DFT results

compound, symmetry, system, method, average lattice thermal conductivity at room temperature from the Boltzmann transport equation with a machine-learned potential [W m-1 K-1], "lattice thermal conductivity (LTC) along the highest-LTC direction, MLFF-based BTE, 300 K [W m-1 K-1]", Boltzmann-transport lattice thermal conductivity κl along the poorest-conducting direction at room temperature from a machine-learned force field [W m-1 K-1], ratio of maximum to minimum directional lattice thermal conductivity at room temperature from the Boltzmann transport equation with a machine learning interatomic potential, average lattice thermal conductivity without isotope scattering at room temperature from the Boltzmann transport equation with a machine-learned interatomic potential [W m-1 K-1], mean ratio of phonon linewidth to phonon frequency at room temperature from the Boltzmann equation with MLIP force constants [%], experimental value
NiYSb, #186, temperature: 300, "Boltzmann equation in PET-MAD, on a structure that the potential relaxed and DFT didn't", 3.43, 3.57, 3.16, 1.13, 3.50, 1.02, "NiYSb (F-43m): thermal conductivity = 2.3 W/(m K) (300 K, lattice part)"